MgV2O6 in C2/m, 8 GPa by PET-MAD-S 1.6 (machine-learned potential) => average κ_L at 300 K 7.168 W m⁻¹ K⁻¹, average lattice thermal conductivity of the isotopically pure crystal at 300 K 7.189 W m⁻¹ K⁻¹
smithsonite (ZnCO3) in R-3c, 4.5 GPa by PET-MAD-S 1.6 (machine-learned potential) => average κ_L at 300 K 6.971 W m⁻¹ K⁻¹, basal-plane (⊥ c) lattice thermal conductivity at T = 300 K 6.696 W m⁻¹ K⁻¹, κ_L,c(300 K) 7.522 W m⁻¹ K⁻¹, average lattice thermal conductivity of the isotopically pure crystal at 300 K 7.099 W m⁻¹ K⁻¹ [measured: ZnCO3 (R-3c): thermal conductivity = 3.47 W/(m K) (polycrystal, 308 K, Birch-type apparatus on machined disks); ZnCO3 (smithsonite, R-3c) at ambient pressure: thermal conductivity = 2.56 W/(m K) (298 K)]
CdMgSSe in Pmm2 by PET-MAD-S 1.6 (machine-learned potential) => average κ_L at 300 K 9.577 W m⁻¹ K⁻¹, average lattice thermal conductivity of the isotopically pure crystal at 300 K 9.976 W m⁻¹ K⁻¹
SrBaNI in P-3m1 by PBEsol (remark: doubtful: two programs disagree under PBEsol) => average κ_L at 300 K 1.498 W m⁻¹ K⁻¹, κ_L,c(300 K) 1.059 W m⁻¹ K⁻¹, average lattice thermal conductivity of the isotopically pure crystal at 300 K 1.499 W m⁻¹ K⁻¹
chalcostibite CuSbS2, [001] axis strained uniaxially by -0.5% by PET-OMat-S (machine-learned potential) => average κ_L at 300 K 2.554 W m⁻¹ K⁻¹, average lattice thermal conductivity of the isotopically pure crystal at 300 K 2.560 W m⁻¹ K⁻¹ [measured: unstrained CuSbS2 (Pnma): thermal conductivity = 1.5 W/(m K) (300 K)]
GeSi5 in I-4m2, [110] axis strained uniaxially by -3% by PET-OMat-S (machine-learned potential) => average κ_L at 300 K 57.56 W m⁻¹ K⁻¹, basal-plane (⊥ c) lattice thermal conductivity at T = 300 K 63.69 W m⁻¹ K⁻¹, average lattice thermal conductivity of the isotopically pure crystal at 300 K 63.52 W m⁻¹ K⁻¹
CdHgSe2 in R3m by PET-MAD-S 1.6 (machine-learned potential) => average κ_L at 300 K 0.857 W m⁻¹ K⁻¹, basal-plane (⊥ c) lattice thermal conductivity at T = 300 K 0.938 W m⁻¹ K⁻¹, κ_L,c(300 K) 0.695 W m⁻¹ K⁻¹, average lattice thermal conductivity of the isotopically pure crystal at 300 K 0.861 W m⁻¹ K⁻¹
In2Ga2PAs3 in P3m1 by PET-OMat-S (machine-learned potential) => average κ_L at 300 K 13.71 W m⁻¹ K⁻¹, basal-plane (⊥ c) lattice thermal conductivity at T = 300 K 14.82 W m⁻¹ K⁻¹, κ_L,c(300 K) 11.48 W m⁻¹ K⁻¹, average lattice thermal conductivity of the isotopically pure crystal at 300 K 13.79 W m⁻¹ K⁻¹
MgO in P63/m by PET-OMAD-S (machine-learned potential) => average κ_L at 300 K 36.30 W m⁻¹ K⁻¹, basal-plane (⊥ c) lattice thermal conductivity at T = 300 K 24.09 W m⁻¹ K⁻¹, κ_L,c(300 K) 60.70 W m⁻¹ K⁻¹, average lattice thermal conductivity of the isotopically pure crystal at 300 K 38.38 W m⁻¹ K⁻¹ [measured: MgO (Fm-3m): thermal conductivity = 60 W/(m K) (295 K); MgO (NaCl structure, Fm-3m): thermal conductivity = 37 W/(m K)]
tetragonal SiS2 in I-42d by PBEsol => average κ_L at 300 K 10.75 W m⁻¹ K⁻¹, basal-plane (⊥ c) lattice thermal conductivity at T = 300 K 9.691 W m⁻¹ K⁻¹, κ_L,c(300 K) 12.86 W m⁻¹ K⁻¹, average lattice thermal conductivity of the isotopically pure crystal at 300 K 10.91 W m⁻¹ K⁻¹
antifluorite Na2Se in Fm-3m by PBEsol => average κ_L at 300 K 4.272 W m⁻¹ K⁻¹, average lattice thermal conductivity of the isotopically pure crystal at 300 K 4.318 W m⁻¹ K⁻¹
niningerite (MgS) by PET-OMAD-S+D3(BJ) (machine-learned potential) => average κ_L at 300 K 25.34 W m⁻¹ K⁻¹, average lattice thermal conductivity of the isotopically pure crystal at 300 K 26.75 W m⁻¹ K⁻¹
Ba2SrMg6N6 in P-31m by r²SCAN => average κ_L at 300 K 4.514 W m⁻¹ K⁻¹, basal-plane (⊥ c) lattice thermal conductivity at T = 300 K 5.231 W m⁻¹ K⁻¹, κ_L,c(300 K) 3.079 W m⁻¹ K⁻¹, average lattice thermal conductivity of the isotopically pure crystal at 300 K 4.563 W m⁻¹ K⁻¹
MgCd2Se3 in P3m1 by PET-OMAD-S (machine-learned potential) => average κ_L at 300 K 4.631 W m⁻¹ K⁻¹, basal-plane (⊥ c) lattice thermal conductivity at T = 300 K 4.983 W m⁻¹ K⁻¹, κ_L,c(300 K) 3.926 W m⁻¹ K⁻¹, average lattice thermal conductivity of the isotopically pure crystal at 300 K 4.742 W m⁻¹ K⁻¹
xenotime-type LuPO4 by PET-MAD-S 1.6+D3(BJ) (machine-learned potential) => average κ_L at 300 K 13.08 W m⁻¹ K⁻¹, basal-plane (⊥ c) lattice thermal conductivity at T = 300 K 11.30 W m⁻¹ K⁻¹, κ_L,c(300 K) 16.64 W m⁻¹ K⁻¹, average lattice thermal conductivity of the isotopically pure crystal at 300 K 13.10 W m⁻¹ K⁻¹ [measured: thermal conductivity = 11.97 W/(m K) (polycrystal, 98% dense, 293 K, from thermal diffusivity and specific heat)]
delafossite InCuO2 in R-3m by r²SCAN (remark: doubtful: two programs disagree under PBEsol) => average κ_L at 300 K 29.39 W m⁻¹ K⁻¹, basal-plane (⊥ c) lattice thermal conductivity at T = 300 K 25.82 W m⁻¹ K⁻¹, κ_L,c(300 K) 36.54 W m⁻¹ K⁻¹, average lattice thermal conductivity of the isotopically pure crystal at 300 K 30.16 W m⁻¹ K⁻¹